Simulation summary

compound	space group	system	lab value	functional	theoretical band gap [eV]
Ge$_4$S$_2$SeTe	Pm	-1% biaxial strain in the (001) plane	-	rev-vdW-DF2	0.45
ZnCd$_4$MgTe$_6$	Cm	-	-	HSE06@PBE	1.64
ordered Ta$_{1.5}$Nb$_{0.5}$O$_5$	Pm	-	-	HSE06@PBE	3.90
anatase-type tin dioxide	-	+3% uniaxial strain along [001]	unstrained SnO2 (rutile, P42/mnm): band gap = 3.7 eV	PBE0@PBE	4.09
ordered Al$_{1.5}$Ga$_{0.5}$O$_3$	R3	-	Al1.5Ga0.5O3 (alloy, R-3c): band gap = 7.88 eV (film, XPS energy-loss onset)	GGA-PBE	4.91
rock-salt KCl	Fm-3m	-	band gap = 8.5 eV	r²SCAN	5.84
ordered Sn$_{0.25}$Si$_{0.75}$O$_2$	P3m1	on the lattice of GeSi3O8	-	GGA-PBE	3.80
Sn$_2$PbSrO$_6$	P4/mmm	-	-	HSE06@PBE	2.78